crystal	symmetry	system	lab value	functional	remark	result
SrCuBi	P63/mmc	-	-	r2SCAN+rVV10	-	atomic volume 27 Å³ per atom
SnV$_2$O$_6$	P4$_2$/mnm	temperature: 300	-	Boltzmann equation in r2SCAN	without scattering by spins	r2SCAN BTE lattice thermal conductivity at 300 K, averaged over x, y and z 6.15 W m⁻¹ K⁻¹; smallest principal value of the lattice thermal conductivity tensor at 300 K calculated with the r²SCAN functional 5.88 W m⁻¹ K⁻¹; κ$_{ph}$ anisotropy (most conductive over least conductive direction) at T = 300 K in r2SCAN 1.07
In$_6$S$_7$	P2$_1$/m	-	band gap 0.64 eV (single crystal, electrical conductivity and Hall coefficient against temperature)	DFT-r2SCAN	-	theoretical E$_g$^dir 0.46 eV
LaCuSi	P6$_3$/mmc	(10$\bar{1}$3) surface	-	DFT-r2SCAN	-	E$_{surf}$ 1.2 J/m^2
CrTiTaO$_6$	P$\bar{4}$2$_1$m	-	-	r2SCAN+U	the magnetic order is undecided	net magnetization 0.3 Bohr magnetons per atom
clinoenstatite-type MgGeO$_3$	-	-	MgGeO3 (ilmenite, R-3): density 4.97 g/cm³	r2SCAN+rVV10	-	crystal density 4.47 g/cm^3; E$_{hull}$ (compound itself excluded from the hull) 3 meV atom⁻¹; cohesive energy 5.29 eV atom⁻¹
CaSi$_6$N$_8$	Imm2	(011) surface	-	DFT-r2SCAN	may be polar	E$_{surf}$ 2.4 J/m^2
AgZnGaSe$_3$	C222$_1$	temperature: 600, bands: hse06, carriers: electrons, doping: 19	-	perturbation theory (r2SCAN)	-	ε$_∞$ (AMSET input) 7.4
In$_2$TeSe$_4$	I4/m	-	-	r2SCAN+rVV10	-	theoretical bandgap 1.6 eV
SnW$_2$O$_8$	P2/c	-	-	DFT-r2SCAN	-	theoretical E$_g$^dir 3.39 eV
TlCuMnS2	I-4m2	-	-	DFT-r2SCAN	-	atomic volume 21 Å³ per atom
La$_2$GeP	Cmcm	-	-	DFT-r2SCAN	-	formation energy from the elements -1.4 eV atom⁻¹
Pd$_2$InO$_4$	I4$_1$/a	-	-	DFT-r2SCAN	-	formation energy from the elements -1.0 eV atom⁻¹
Dy$_6$Ni$_2$Si	Immm	-	-	DFT-r2SCAN	-	crystal density 8.66 g/cm^3; electronic DOS g(E$_F$) 0.63 per eV per atom
Cd$_4$OSe$_3$	P$\bar{4}$3m	-	-	DFT-HSE06	-	theoretical bandgap 0.8 eV
RbLiMnTe2	I-4m2	-	-	DFT-HSE06	-	theoretical bandgap 2.8 eV
α-SeO$_2$	-	(401) surface	-	r2SCAN+rVV10	perhaps lowered by a distortion	E$_{surf}$ 0.5 J/m^2
NdFe3(BO3)4 (neodymium iron borate)	#155	-	-	r2SCAN+U	4f levels left out	theoretical E$_g$^dir 2.66 eV
Hf$_2$CdN	P6$_3$/mmc	-	-	the Boltzmann equation for a metal (on r2SCAN's electron-phonon coupling, with PBEsol's spin-orbit correction)	-	conduction-electron mean free path at 300 K calculated with r2SCAN plus any correction for spin-orbit interaction 7.6 nm; phonon contribution to the electrical resistivity at 300 K 24.91 μΩ·cm; electrical resistivity of a square nanowire 8 nm wide at 300 K (r2SCAN, with any SOC correction) 35.1 μΩ·cm; τ$_{Drude}$ (300 K, r2SCAN, SOC-corrected where applicable) 12.3 fs; resistivity along the most resistive direction divided by that along the least resistive (r²SCAN, any spin-orbit correction included) 2.03; minimum over directions of the phonon-limited resistivity ρ at 300 K (r2SCAN, with SOC correction if any) 20.69 μΩ·cm
tetragonal BaO$_2$	I4/mmm	-	-	DFT-HSE06	-	theoretical E$_g$^dir 3.82 eV
LaRhCd$_3$	Pnma	-	-	DFT-r2SCAN	-	formation energy from the elements -0.4 eV atom⁻¹
MgNiIn4	I4/mcm	-	-	r2SCAN+rVV10	-	atomic volume 21 Å³ per atom
quaternary Heusler MnCoNiSn	F$\bar{4}$3m	-	-	r2SCAN, at 300 K with vibrations	-	equilibrium volume at 300 K (r2SCAN + phonons) 13.91 Å³ per atom
Sc$_2$ZrN$_3$	Immm	-	-	DFT-PBEsol	-	net magnetization 0.0 Bohr magnetons per atom